Calculated properties

Experiment gives InSb (F-43m) an electron affinity of 4.6 eV. Within PBE, a (10-10)-oriented wurtzite InSb surface (film thickness 4.0 Å) is found to have an E<sub>vac</sub> − E<sub>CBM</sub> of 3.75 eV.
a (100)-oriented perovskite NaSbO<sub>3</sub> surface (film thickness 5.5 Å) was studied in PBEsol, where its E<sub>vac</sub> − E<sub>CBM</sub> equals 4.78 eV.
Within PBEsol, a (11-20)-oriented MgZnSe<sub>2</sub> surface (R3m, no. 160) (film thickness 12.2 Å) is found to have an E<sub>vac</sub> − E<sub>CBM</sub> of 3.85 eV.
Within HSE06+D3(BJ), a 2D sheet of AlCl3 is found to have an E<sub>vac</sub> − E<sub>CBM</sub> of 1.97 eV.
A two-dimensional (2D) nanosheet of beta-GaS (P6<sub>3</sub>/mmc, no. 194) (1 monolayer) was studied in LDA, where its E<sub>vac</sub> − E<sub>CBM</sub> equals 4.09 eV.
Within PBE, the (010) surface of SnSiO4 (Cmmm) (12.9 Å film) is found to have an E<sub>vac</sub> − E<sub>CBM</sub> of 5.74 eV.
The (010) surface of marcasite-type FeSe2 (Pnnm) (8.7 Å film) was studied in r²SCAN (remark: doubtful), where its E<sub>vac</sub> − E<sub>CBM</sub> equals 4.99 eV.
Within optB88-vdW, a sheet of WMo2S3Se3 (Cm) (1 layer) (remark: doubtful) is found to have an E<sub>vac</sub> − E<sub>CBM</sub> of 3.66 eV.
Within PBE, a sheet of SnZnSe2 (R3m) (2 layers) (remark: doubtful) is found to have an E<sub>vac</sub> − E<sub>CBM</sub> of 3.97 eV.
a (110)-oriented Ba<sub>2</sub>S<sub>3</sub> surface (I4<sub>1</sub>md, no. 109) (film thickness 4.2 Å) was studied in optB88-vdW, where its E<sub>vac</sub> − E<sub>CBM</sub> equals 2.59 eV.
Within PBE, a two-dimensional (2D) nanosheet of Ge<sub>2</sub>BiSb<sub>3</sub>Te<sub>8</sub> (Pm, no. 6) (1 monolayer) (remark: doubtful) is found to have an E<sub>vac</sub> − E<sub>CBM</sub> of 4.85 eV.
When ZnO (P63mc) is measured, the electron affinity is 4.17 eV (conduction band minimum relative to vacuum). a (110)-oriented rock-salt ZnO surface (film thickness 9.2 Å) was studied in BLYP+D3, where its E<sub>vac</sub> − E<sub>CBM</sub> equals 4.73 eV.
The (11-20) surface of BeSnAs2 (R3m) (4.0 Å film) was studied in PBE, where its E<sub>vac</sub> − E<sub>CBM</sub> equals 4.37 eV.
In experiments on AlN (P63mc), the electron affinity is 1.9 eV. Within LDA, the (110) surface of AlN (Fm-3m) (10.0 Å film) is found to have an E<sub>vac</sub> − E<sub>CBM</sub> of 3.57 eV.
Within HSEsol, a sheet of BiSbSe3 (R3m) (3 layers) (remark: doubtful) is found to have an E<sub>vac</sub> − E<sub>CBM</sub> of 5.03 eV.
The (001) surface of rutile GeO2 (P42/mnm) (7.3 Å film) was studied in HSE06@PBE, where its E<sub>vac</sub> − E<sub>CBM</sub> equals 6.49 eV.
Measurements on CuI (F-43m) find an electron affinity of 3 eV. Within PBEsol+D3(BJ), a two-dimensional (2D) nanosheet of CuI (P3m1, no. 156) (1 monolayer) is found to have an E<sub>vac</sub> − E<sub>CBM</sub> of 2.15 eV.
a (110)-oriented CsTlClI surface (P4mm, no. 99) (film thickness 17.1 Å) was studied in HSE06@PBE, where its E<sub>vac</sub> − E<sub>CBM</sub> equals 1.94 eV.
A two-dimensional (2D) nanosheet of Ga<sub>2</sub>TeSe (P3m1, no. 156) (number of layers: 3) was studied in HSE06@PBE (remark: doubtful), where its E<sub>vac</sub> − E<sub>CBM</sub> equals 4.14 eV.
Within PBE, a (010)-oriented Cu<sub>2</sub>ClBr surface (Pmc2<sub>1</sub>, no. 26) (film thickness 6.6 Å) is found to have an E<sub>vac</sub> − E<sub>CBM</sub> of 3.14 eV.
a (110)-oriented Hg<sub>2</sub>SSe surface (Pmc2<sub>1</sub>, no. 26) (film thickness 11.0 Å) was studied in PBEsol, where its E<sub>vac</sub> − E<sub>CBM</sub> equals 4.99 eV.
a (11-20)-oriented MgSnN<sub>2</sub> surface (R3m, no. 160) (film thickness 3.4 Å) was studied in HSE06, where its E<sub>vac</sub> − E<sub>CBM</sub> equals 3.88 eV.
Within r²SCAN, the (10-10) surface of Cd3Se2Te (P63mc) (3.8 Å film) is found to have an E<sub>vac</sub> − E<sub>CBM</sub> of 3.66 eV.
A two-dimensional (2D) nanosheet of In<sub>2</sub>TeS was studied in LDA (remark: doubtful), where its E<sub>vac</sub> − E<sub>CBM</sub> equals 4.53 eV.
A two-dimensional (2D) nanosheet of BiSbSeTe<sub>2</sub> (P2/m, no. 10) (number of layers: 3) was studied in PBE+D3, where its E<sub>vac</sub> − E<sub>CBM</sub> equals 4.54 eV.
Measurements on SnSe (orthorhombic (GeS-type, Pnma)) find an electron affinity of 4.03 eV ((100) face, photoemission plus optical absorption). a (110)-oriented rock-salt SnSe surface (Fm-3m, no. 225) (film thickness 8.4 Å) was studied in PBE, where its E<sub>vac</sub> − E<sub>CBM</sub> equals 3.79 eV.
A two-dimensional (2D) nanosheet of SnSSe was studied in r²SCAN (remark: doubtful), where its E<sub>vac</sub> − E<sub>CBM</sub> equals 5.16 eV.
The (010) surface plane of cerussite (PbCO<sub>3</sub>) (Pnma, no. 62) (film thickness 7.9 Å) was studied in HSE06@PBE, where its E<sub>vac</sub> − E<sub>CBM</sub> equals 2.85 eV.
In experiments on SiO2 (amorphous), the electron affinity is 0.9 eV (298 K). a (001)-oriented rutile-type SiO<sub>2</sub> surface (film thickness 6.7 Å) was studied in PBE+D3(BJ), where its E<sub>vac</sub> − E<sub>CBM</sub> equals 4.33 eV.
When BN (cubic, F-43m) is measured, the electron affinity is -0.3 eV. A two-dimensional (2D) nanosheet of BN (P-6m2, no. 187) (1 monolayer) was studied in SCAN, where its E<sub>vac</sub> − E<sub>CBM</sub> equals 0.84 eV.
Within PW91, a (100)-oriented beta-NaFeO2-type MgSiN<sub>2</sub> surface (film thickness 10.6 Å) is found to have an E<sub>vac</sub> − E<sub>CBM</sub> of 2.68 eV.
In experiments on MoS2 (P63/mmc), the electron affinity is 4 eV. Within HSE06@PBE, a two-dimensional (2D) nanosheet of 3R-MoS<sub>2</sub> (number of layers: 2) (remark: doubtful) is found to have an E<sub>vac</sub> − E<sub>CBM</sub> of 3.85 eV.